Simulation summary

Calculations on 4Hb-TaS₂ ((0001)-plane biaxial strain: +1%, cell clamped out of plane) with rVV10 yield a calculated band gap of 0.00 eV.

With DD-RSH-CAM, we obtain for AlGa3S4F4 in P3m1 a calculated band gap of 5.80 eV.

Calculations on Cu₃NbSeTe₃ in R3m, #160 with MS2 yield a calculated band gap of 0.95 eV.

With r2SCAN+SOC, we obtain for CoNiAl₂ in P4/mmm, #123 (at the lattice parameters of CoNiZn₂) a calculated band gap of 0.00 eV.

With HSE06 hybrid DFT, we obtain for In₂Ga₂AlN₅ in R3m, #160 a calculated band gap of 1.65 eV.

In the lab, unstrained GaAs (F-43m) shows a band gap of 1.43 eV (bulk). Calculations on GaAs in P6₃mc, #186 (at the lattice parameters of InAs) with HSE06 hybrid DFT yield a calculated band gap of 0.00 eV.

Calculations on TaMo3Se7Te in P3m1 (at 3 GPa) with HSE06+D3(BJ) yield a calculated band gap of 0.00 eV.

With PBEsol+D3, we obtain for RbKCaSnO₄ in P2/m, #10 ((001)-plane biaxial strain: +3%, cell clamped out of plane) a calculated band gap of 1.85 eV.

Calculations on NbTa₂Mo in F-43m, #216 (at the lattice parameters of NbW₂Mo) with rSCAN yield a calculated band gap of 0.00 eV.

With GGA-PBEsol, we obtain for CuAgB2S2Se2 in C2 (+1.6% biaxial strain in the (010) plane) a calculated band gap of 1.49 eV.

Calculations on ordered In₀.₅Al₀.₅Sb in P3m1, #156 (-1.5% (0001) biaxial strain) with evGW0@r2SCAN yield a calculated band gap of 1.21 eV.

With r2SCAN meta-GGA, we obtain for RbAgC₂ in P4/mmm, #123 a calculated band gap of 2.79 eV.

With optB88-vdW, we obtain for CrMn₂Pt in P4/mmm, #123 (remark: doubtful) a calculated band gap of 0.00 eV.

Calculations on GaAlBAs3 in P3m1 (+1.5% biaxial strain in the (0001) plane) with HSE06 hybrid DFT yield a calculated band gap of 0.90 eV.

Calculations on NbSn₃S₂Se₆ in P3m1, #156 (at the lattice parameters of NbMo₃S₂Se₆) with HSE06+D3(BJ) yield a calculated band gap of 0.00 eV.

With HISS, we obtain for La2Zn2Al4SiGe in Amm2 a calculated band gap of 0.00 eV.

With r2SCAN meta-GGA, we obtain for MgTe₂ in Pnnm, #58 a calculated band gap of 1.03 eV.

Calculations on NS in P2₁/c, #14 (at a pressure of 3 GPa) with M06-SX (remark: doubtful: a label or description may not fit the structure that was computed) yield a calculated band gap of 2.96 eV.

With optB88-vdW, we obtain for SnNI in P4/nmm a calculated band gap of 0.00 eV.

Measurements on MoSe2 (3-layer polytype, R3m) find an optical gap of 1.51 eV (nanostructure, 2 layers, photoluminescence). With PBEsol+DMFT, we obtain for 3R-MoSe₂ a calculated band gap of 0.89 eV.

With evGW0@r2SCAN, we obtain for In₂Ga₃P₄Sb in Cm, #8 a calculated band gap of 1.48 eV.

With HSE06 hybrid DFT, we obtain for RbO₃Br in R3m, #160 a calculated band gap of 5.40 eV.

With r2SCAN+D4, we obtain for RbCN in Pmmn a calculated band gap of 5.66 eV.

Calculations on SnPbSi₂O₈ in Cmm2, #35 with HSE06 hybrid DFT yield a calculated band gap of 2.48 eV.

Calculations on SrSn₂Br₅Cl in Cm, #8 (at the lattice parameters of SrPb₂Br₅Cl) with GGA-PBEsol yield a calculated band gap of 2.57 eV.

Experimentally, unstrained GaN (hexagonal, P63mc) has a band gap of 3.4 eV. Calculations on GaN (+2.4% strain along [1-100], no Poisson relaxation) with B3LYP yield a calculated band gap of 3.34 eV.

With vdW-DF2, we obtain for LaIn₂Al in P4/mmm, #123 a calculated band gap of 0.00 eV.

Calculations on BiSbSeTe2 in P2/m (-0.75% uniaxial strain along [010]) with HSE06+D3(BJ) yield a calculated band gap of 0.22 eV.

With r2SCANh, we obtain for RbCdAs in P4/nmm (on the lattice of KCdAs) a calculated band gap of 1.20 eV.

With HISS, we obtain for ordered HfGa₀.₅Al₁.₅ in R-3m, #166 a calculated band gap of 0.00 eV.

Calculations on Cs₂SnBr₃ClI₂ in Fmm2, #42 with r2SCAN meta-GGA yield a calculated band gap of 1.23 eV.

With DD-PBE0, we obtain for Al2B3N5 in I-4m2 (at 2 GPa) a calculated band gap of 4.26 eV.